When a (105)-oriented surface of La₃Bi₂Te (lanthanum bismuth telluride) (#71) is calculated with r²SCAN, the surface formation energy is 0.62 J/m^2.
We ran r2SCAN+rVV10 on dithallium trisulfide (#166) and found that its theoretical VBM–CBM gap is 0.00 eV.
When Sr2Cu3O5 (Cmmm) is calculated with r²SCAN, the elastic shear modulus is 58 GPa and the modulus of elasticity is 149 GPa.
When CdZn₂S₃ (cadmium zinc sulfide) (#36) is calculated with the study of doping limits (r2SCAN, against HSE06's band edges), the p-type Fermi level limit above Ev is -0.27 eV and the n-type doping limit (E_CBM − EF) is -0.12 eV.
When intermetallic GdNi₄In (#216) (face: (1 0 0)) is calculated with r²SCAN, the surface energy γ of the (100) face with its energetically favored termination is 1.24 J/m^2.
We ran HSE06 on Y₃CoO₆ (yttrium cobalt oxide) (#36) (remark: the magnetic order is undecided) and found that its total magnetic moment per atom is 0.40 μB/atom.
We ran r2SCAN+rVV10 on intermetallic La₂Ir₂Sn (#127) and found that its bulk modulus B0 is 95 GPa.
We ran r²SCAN on AgBSe₂ (#122) and found that its ρ_calc is 6.01 g/cm³, its energy relative to competing phases is 54 meV per atom and its E_coh per atom is 3.66 eV atom⁻¹.
We ran r²SCAN on YFeCo₃B (yttrium iron cobalt boride) (#191) and found that its ΔEf is -0.25 eV atom⁻¹.
When σ-Ta₂Al is calculated with r²SCAN, the total magnetic moment per atom is 0.00 μB/atom.
We ran r²SCAN on intermetallic Co₅Ni₄ (#139) and found that its maximum local moment m_max is 1.97 μ_B, its magnetization is 1.44 T, its magnitude of the spin polarisation P at the Fermi energy is 70 % and its min(E_non-FM) − EFM is 110 meV per magnetic atom.
We ran r²SCAN on Hf₄CN (#109) and found that its ΔEf is -1.06 eV atom⁻¹.
We ran PET-MAD, in a cluster expansion on structures that the potential relaxed and DFT didn't on Ag₃Hg₂In₃Te₈ (silver mercury indium telluride) (#81) (pair: Ag Hg) (remark: or higher) and found that its temperature of complete disorder from a cluster expansion fitted to a machine-learned potential is 4000 K.
We ran r²SCAN on the (001) surface of Ti6Mn5Al (Immm) and found that its surface formation energy is 1.84 J/m^2.
We ran PBEsol on a single nickel impurity atom in Ti₃InC₂ MAX phase and found that its dilute heat of solution of Ni is 0.60 eV, its enthalpy of solution of Ni at saturation is 1.16 eV and its lattice volume change per dissolved nickel atom is -7.1 Å3.
When CdZn4O5 (I-4m2) is calculated with the study of doping limits (r2SCAN, against HSE06's band edges), the n-type doping limit (E_CBM − EF) is -1.688 eV and the p-type Fermi level limit above Ev is 0.12 eV.
When Cs3Te2S (P31m) is calculated with r2SCAN+rVV10, the total magnetic moment per atom is 0.00 μB/atom.
When GaSi₃C₃N (#6) is calculated with r2SCANh, the theoretical minimum direct band gap is 4.26 eV, the ρ_calc is 4.05 g/cm³ and the energy relative to competing phases is 39 meV per atom.
We ran r²SCAN on Pb₁₅CuZr₁₆O₄₈ (lead copper zirconium oxide) (#1) and found that its theoretical VBM–CBM gap is 1.65 eV.
When an intermetallic ErPd₃Zn₂(101̄1) slab (#194) is calculated with r²SCAN, the surface formation energy is 1.45 J/m^2.
We ran PBEsol on intermetallic TiTa₁₄W (#65) and found that its average volume per atom is 17.4 Å^3/atom.
We ran r²SCAN on an intermetallic LaSn₂(131) slab (#65) and found that its surface formation energy is 0.70 J/m^2.
We ran r²SCAN on intermetallic Ca₂PtCu (#11) and found that its elastic shear modulus is 27 GPa and its modulus of elasticity is 69 GPa.
We ran r2SCAN+rVV10 on a Sc₄PS₂(023) slab (#63) and found that its surface formation energy is 1.15 J/m^2.
When HgCd₂Te₂Se (#36) is calculated with NEVPT2, the Co²⁺ ⁴A_2 → ⁴T_1(F) transition energy is 0.609 eV and the E(⁴T_1(P)) of Co²⁺ is 2.22 eV.
When alpha-germanium(II) selenide (#62) is calculated with r2SCAN+D4, the sliding energy barrier is 5.80 meV/Å^2 and the interlayer sliding barrier (at the harder gap if there are two) is 5.80 meV/Å^2.
We ran a hybrid's calculation of manganese's light (HSE06 ΔSCF on r2SCAN+U's structure, scaled to measurement) on magnesium thioaluminate (#62) and found that its photon energy of Mn(II) emission is 1.789 eV.
We ran r²SCAN on a (110)-oriented surface of Y₂NiGaSi₅ (yttrium nickel gallium silicide) (#38) (spin polarisation off) and found that its electron work function is 3.90 eV.
When the (112) surface of PuMnAl2 (Cmcm) is calculated with r²SCAN, the r2SCAN-calculated fluorine adsorption energy ΔE_F is -1.487 eV.
We ran r2SCAN+U on Zn₂Fe₇O₁₂ (zinc iron oxide) (#141) and found that its elastic shear modulus is 71 GPa and its modulus of elasticity is 189 GPa.
We ran r2SCAN+U on a Fe₂Ge₃O₈(100) slab (#96) (on: cation) (remark: with the H2O split) and found that its E_ads(H₂O) on a metal or metalloid ion is -1.42 eV and its H₂O adsorption energy minus NH₃ adsorption energy on a metal/metalloid cation is -0.02 eV.
We ran B3LYP on scheelite-type yttrium vanadate and found that its total magnetic moment per atom is 0.00 μB/atom.